Calculated properties

According to HSE06, tetragonal Cs1 F1 H2 Sr1 (P4/mmm, #123) (+3% biaxial strain in the (001) plane) has a computed band-gap energy of 3.84 eV. According to HSE06, rhombohedral Pb2 Se1 Te1 (R-3m, #166) has a computed band-gap energy of 0.88 eV. Experimentally, PbSe0.5Te0.5 (alloy, Fm-3m) has a band gap of 0.3 eV (300 K, optical gap). At the r²SCAN+SOC level, cubic Ir1 Nb1 Pb1 (F-43m, #216) shows a conduction-band effective mass of 0.27 m0. According to r2SCAN, cubic Co1 Mn2 Sn1 (F-43m, #216) (-2% biaxial strain in the (111) plane) has a density of states within about 0.2 eV of the Fermi energy of 0.358 states/eV per atom, a mean carrier speed at the Fermi energy of 5.271 10⁵ m/s, an energy relative to the unstrained structure of 9.472 meV/atom and a mean in-plane stress σ∥ (positive = tensile) of -5.028 GPa. At the PBEsol level, chalcopyrite MgSnP2 (remark: without LO-TO splitting) shows a top zone-centre optical mode of 359 cm⁻¹. According to r²SCAN+D3(BJ), Bi3SbP4S4 (P1) has a conduction-band effective mass of 0.24 m0. At the SevenNet-0 (machine-learned potential) level, cubic As1 Ba2 S6 Sc1 (Fm-3m, #225) shows a Hill-averaged shear modulus GH of 22.27 GPa, an isotropic Young's modulus in the Voigt–Reuss–Hill (VRH) scheme of 59.42 GPa, an elastic constant C11 of 108.7 GPa, an elastic constant C12 of 35.22 GPa, an elastic constant C44 of 15.74 GPa and a Γ-point frequency of the computational cell's topmost phonon branch of 384.4 cm⁻¹. At the HSE06 level, orthorhombic Pb1 Se4 Sn3 (Cmmm, #65) shows a formation energy per atom of -0.45 eV atom⁻¹. At the PBEsol level, rhombohedral Hg2 S5 Zn3 (R3m, #160) shows a lowest zone-center optical phonon frequency (negative if imaginary) of 23.04 cm⁻¹. At the AK13 level, orthorhombic Al1 Ga3 P2 Sb2 (Cmm2, #35) shows a hole effective mass mh* harmonically averaged over directions of 0.216 m0. According to PET-OMat-S (machine-learned potential), hexagonal Pb1 Ti2 (P63/mmc, #194) has a lowest zone-center optical phonon frequency (negative if imaginary) of 25.82 cm⁻¹. According to HSE06, Ba2ZnO3 (Pnma) (on the lattice of Sr2ZnO3) has a computed minimum direct band gap of 4.397 eV. According to optB86b-vdW, β-TiBr3 (P63/mcm, #193) (at 3 GPa) (remark: doubtful) has a spin polarization near EF of 42.67 %. At the LDA level, Mo2Ge (P-3m1) shows a formation energy per atom of 0.09 eV atom⁻¹. At the PBEsol level, tetragonal Br2 Ca1 Cl1 Sb1 Sr2 (P4/mmm, #123) shows a volume of 34.1 Å³ per atom. At the DD-RSH-CAM level, orthorhombic Al1 Ca1 Ga1 Se4 (Ama2, #40) shows a computed minimum direct band gap of 4.083 eV. According to r2SCAN, tetragonal Bi1 Ir2 Sb1 Ti2 (P-4m2, #115) has a hole effective mass mh* harmonically averaged over directions of 0.474 m0. According to r2SCAN, Zn2TiSnO6 (R3) has a lowest zone-center optical phonon frequency (negative if imaginary) of 99.56 cm⁻¹. At the PBEsol level, SrZn2Y (Fm-3m) shows a density of states within about 0.2 eV of the Fermi energy of 0.687 states/eV per atom, a mean carrier speed at the Fermi energy of 4.420 10⁵ m/s, a Hill-averaged shear modulus GH of 27.16 GPa, an isotropic Young's modulus in the Voigt–Reuss–Hill (VRH) scheme of 67.99 GPa, an elastic constant C11 of 73.12 GPa and an elastic constant C12 of 31.94 GPa. At the PBEsol level, rhombohedral Ge1 Pt2 Si1 Ti2 (R3m, #160) (remark: without LO-TO splitting) shows a top zone-centre optical mode of 334 cm⁻¹. At the MACE-MPA-0 (machine-learned potential) level, EuLa2O4I (P4/mmm) shows an elastic constant C44 of 13.45 GPa, a VRH Poisson's ratio of 0.314, a vL (polycrystal) of 3.858 km s⁻¹, a transverse sound velocity vt of the polycrystalline aggregate of 2.010 km s⁻¹ and a θD^el of 245.6 K. At the r2SCAN level, trigonal In1 Sb1 Sn1 (P3m1, #156) (-1.5% uniaxial strain along [0001]) (remark: without LO-TO splitting) shows a top zone-centre optical mode of 124 cm⁻¹. According to HSEsol+SOC, monoclinic Ag3 In1 Sr2 (Cm, #8) (at 2 GPa) has a density of states within about 0.2 eV of the Fermi energy of 0.473 states/eV per atom. At the r2SCAN level, NiAs-type BaO (-2.4% uniaxial strain along [1-100]) shows a lowest zone-center optical phonon frequency (negative if imaginary) of 80.04 cm⁻¹, a relative permittivity εr (electronic contribution, averaged over directions) of 4.194 and a n_avg (long-wavelength limit, mean over directions) of 2.048. Measurements on unstrained BaO (Fm-3m) find an electronic permittivity of 4 (square of refractive index) and a refractive index of 1.98 (at 589 nm, made by fusion). At the SevenNet-l3i5 (machine-learned potential) level, cubic Ga1 Ir2 Sc1 (Fm-3m, #225) (+2% biaxial strain in the (110) plane, other dimensions held) shows a lowest zone-center optical phonon frequency (negative if imaginary) of 92.26 cm⁻¹. At the MS1 level, Mg2Sc6C (Fm-3m) (on the lattice of Mg2Sc6O) shows a computed band-gap energy of 0.00 eV. At the PBEsol level, orthorhombic Ni1 Ru2 Sc3 (Cmmm, #65) shows a lowest zone-center optical phonon frequency (negative if imaginary) of 120.3 cm⁻¹, an electron-phonon coupling strength λ of 0.148 and a 300 K electron mean free path of 19.34 nm. At the PET-OMAD-S (machine-learned potential) level, rhombohedral V4 W1 (R-3m, #166) (at 12 GPa) shows a volume of 12.7 Å³ per atom. According to r2SCAN, monoclinic Hf1 O4 Sn1 (C2/c, #15) (+0.75% biaxial strain in the (100) plane) has a volume of 11.5 Å³ per atom. According to r2SCAN, Cu2CdSnSTe3 (Cm) (at 2 GPa) has a lowest zone-center optical phonon frequency (negative if imaginary) of 44.12 cm⁻¹. According to rVV10, cubic Fe1 Te1 (Fm-3m, #225) (remark: not the ground state) has a density of states within about 0.2 eV of the Fermi energy of 2.618 states/eV per atom, a mean carrier speed at the Fermi energy of 1.850 10⁵ m/s, a spin polarization near EF of -80.33 % and a maximum site-projected spin moment of 2.744 μB. In experiments on Fe1 Te1 (P4/nmm), the ordered moment is 2.3 μB (for Fe, approximate). According to r2SCAN, AgBa2TlI6 (R3) has a static k value of 9.5.